Crystal  Space group  System  Theory  Remark  Result  lab value
Au2In2BiSb  P-4m2  -  DFT-r2SCAN  -  volume 26 Å³ per atom  -
Ti4N  Pm-3m  -  DFT-HSE06  -  density of states within about 0.4 eV of the Fermi level 0.717 states/eV per atom  -
MoNb5N6  P-62m  -  PET-OMat-S (machine-learned potential)  -  volume 11 Å³ per atom  -
Zn3SSeTe  Imm2  -  revTPSS  -  mean electron effective mass 0.13 electron masses  -
cubic HfCaF6  -  -  DFT (LDA)  without LO-TO splitting  highest zone-center phonon frequency 656 cm⁻¹  -
Ru3W5  Pm  -  MACE-MPA-0 (machine-learned potential)  -  shear modulus (Hill average) 72.91 GPa; Young's modulus (Hill average) 200.6 GPa; Poisson's ratio (Hill average) 0.376; longitudinal speed of sound in a polycrystal 4.691 km/s; transverse speed of sound in a polycrystal 2.094 km/s; elastic Debye temperature 283.6 K  -
AuTa4C2As  P-6m2  -  DFT-r2SCAN  -  volume 14 Å³ per atom  -
CoI3  R-3  at 4.5 GPa  rVV10  -  lowest optical phonon at the zone centre (negative if imaginary) 69.16 cm⁻¹  -
LiCaZnF6  P312  on the lattice of LiSrZnF6  revTPSS  doubtful: a missing or small moment may come from starting with too little spin, or none  density of states within about 0.2 eV of the Fermi level 1.092 states/eV per atom  -
Li2AgAl3Te6  P31m  -  DFT-HSE06  -  highest zone-centre vibration of the computed cell 344.6 cm⁻¹; energy of mixing from AgAlTe2 and LiAlTe2 in the P3m1 structure -1.176 meV/atom  -
Ba3SrNb2O9  P-3m1  -2.4% biaxial strain in the (0001) plane  DFT-HSE06  -  calculated smallest direct gap 4.575 eV  -
CuTi3  I4/mmm  -  EAM (force field)  doubtful: it relaxed to a cell whose proportions differ from the given one's by over 8%; without LO-TO splitting  highest zone-center phonon frequency 300 cm⁻¹  -
rutile VO2  -  at 2.5 gigapascals  BLYP  -  density of states within about 0.2 eV of the Fermi level 0.543 states/eV per atom; spin polarisation near the Fermi level 97.64 %; largest spin moment on one atom 0.851 μB  -
chalcostibite CuSbS2  -  -0.5% [001] uniaxial strain  PET-OMat-S (machine-learned potential)  -  mean lattice thermal conductivity at 300 K 2.554 W/(m K); mean lattice thermal conductivity at 300 K with a single isotope of each element 2.560 W/(m K)  unstrained CuSbS2 (Pnma): thermal conductivity 1.5 W/(m K) (300 K)
Mg2ZnAl  P63/mmc  -  PET-OMat-S (machine-learned potential)  -  lowest optical phonon at the zone centre (negative if imaginary) 50.87 cm⁻¹  -
CdCN2  R-3m  (11-20) biaxial strain, ε = +3%  DFT-PBEsol  without LO-TO splitting  highest zone-center phonon frequency 2014 cm⁻¹  -
Na2TeBr4I2  C2/m  -  optB86b-vdW  -  calculated band gap 1.7 eV  -
Rb4NaH5  R-3m  -  PET-MAD-S 1.6+D3(BJ) (machine-learned potential)  -  formation energy -0.2 eV per atom  -
RhIrCa  Imma  -  DFT-PBEsol  -  lowest optical phonon at the zone centre (negative if imaginary) 76.36 cm⁻¹  -
Li6AsSb  P-6m2  -  DFT-PBEsol  -  elastic Debye temperature 389.7 K  -
PtSnZrS6  P3m1  -  r²SCAN+D3(BJ)  without LO-TO splitting  highest zone-center phonon frequency 368 cm⁻¹  -
WHfSi2C4  P3m1  -  BLYP  -  formation energy -0.1 eV per atom  -
NbO2  Pa-3  -  DFT (LDA)  -  density of states within about 0.4 eV of the Fermi level 0.842 states/eV per atom  -
TlKGeCl6  F-43m  -  DFT (LDA)  -  calculated band gap 1.9 eV  -